First-principles data

According to PET-MAD-S 1.6 (machine-learned potential), In2N4ScY (Cm) (+1% (100) biaxial strain) has a volume of 12.9 Å³/atom.

At the revPBE level, CoGe (Pm-3m) shows a volume of 12.8 Å³/atom.

According to GGA-PBE, Al3As2P (I-4m2) (+3.6% [001] uniaxial strain) has a volume of 22.9 Å³/atom.

At the GGA-PBEsol level, AuCuGe2Zn2 (R3m) (-3% [0001] uniaxial strain) shows a volume of 16.9 Å³/atom.

According to MACE-MPA-0 (machine-learned potential), ordered Ge1.5Si1.5N4 (Imm2) (+1.5% (100) biaxial strain) has a volume of 9.5 Å³/atom.

According to GGA-PBEsol, β-Fe2O5P (I41/amd) (+0.8% [001] uniaxial strain) has a volume of 11.1 Å³/atom. In the lab, unstrained Fe2O5P (I41/amd) shows a volume of 11.08 Å³/atom (293 K, diffraction).

According to GFN1-xTB (tight binding), B2PAs (P-4m2) has a volume of 12.5 Å³/atom.

According to GGA-PBEsol, Ba2O6SnTi (P4/mmm) (+1% [001] uniaxial strain) has a volume of 13.3 Å³/atom.

According to GFN1-xTB (tight binding), ordered Al0.5Ga0.5P (P-4m2) has a volume of 21.9 Å³/atom.

At the GGA-PBEsol level, GaPTa (P-62m) shows a volume of 15.3 Å³/atom.

At the DFT-LDA level, Ba2BiTaO6 (R-3) (+2% biaxial strain in the (0001) plane) shows a volume of 15.6 Å³/atom.

At the GGA-PBEsol level, Co3FeNi3Pd (P4mm) shows a volume of 11.1 Å³/atom.

At the PET-OMat-S (machine-learned potential) level, RhNiAuZn (F-43m) shows a volume of 14.1 Å³/atom.

At the LAK level, GePbSSe (Pmc21) (-1.5% (010) biaxial strain) (remark: doubtful: it relaxed to a cell whose proportions differ from the given one's by over 8%) shows a volume of 27.4 Å³/atom.

At the GGA-PBE level, InLuSn (Imma) shows a volume of 26.2 Å³/atom.

According to GFN1-xTB (tight binding), hexagonal InN (-0.75% (0001) biaxial strain) has a volume of 17.3 Å³/atom. In the lab, unstrained InN (P63mc) shows a volume of 15.39 Å³/atom (diffraction).